formula  space group  case  observed  functional  V/N [Å3/atom]
CoNi3Cu2Sn2  Fmmm  -  -  HISS  12.7
YAgSeS  P3m1  -1% biaxial strain in the (0001) plane  -  PBEsol  23.4
LaAuGa2  R-3m  +3% biaxial strain in the (0001) plane  -  r2SCAN  22.9
MgAgBr3  R-3  -  -  r2SCAN  27.1
Ba2N2H  C2/c  -1% biaxial strain in the (001) plane  -  SevenNet-0 (machine-learned potential)  21.6
B19 TiPd  -  -  TiPd (Pm-3m): volume 16.08 Å³/atom (diffraction)  TM  15.3
AuGaO2  R-3m  at 5 GPa  -  HSE06  11.7
YAuZnIn  F-43m  -  -  r2SCAN  20.4
Cs3H2F  Fmmm  -  -  SevenNet-l3i5 (machine-learned potential)  32.2
Nb3VO10  Pm  -  -  r²SCAN+D3(BJ)-ATM  12.4
RhNiIn2  Fm-3m  -  -  r2SCAN  15.9
Cs2KRbCa4Sb4  I4mm  -0.5% uniaxial strain along [100]  -  PBEsol  40.3
Sc2HfPt2  P-3m1  -  -  LDA  19.5
BiSbOS2  Ima2  -  -  vdW-DF3-opt1  21.0
AlBP2  Pmc21  -  -  PBEsol  15.7
Pb2HgSeS2  C2/c  -  -  r2SCAN  26.9
LiNi2Ge  Immm  -  -  PET-OMat-S (machine-learned potential)  11.4
Ti4TaV3Mn2  Amm2  -  -  r²SCAN+SOC  14.5
Ca2PtAu3  R-3m  -  -  PET-OMat-S (machine-learned potential)  20.9
tin sesquisulfide (Sn2S3)  C2/m  -  Sn2S3 (Pnma): volume 23.28 Å³/atom (diffraction)  LDA  21.8
Ga2PAs  Cm  -  -  LDA  20.9
IrPt5Ni3  P31m  -  -  AM05  13.5
Ge2N2S  I4/mmm  -  -  HSE06  15.5
Al2Se5  I4/m  +1% uniaxial strain along [100]  -  PBEsol  23.9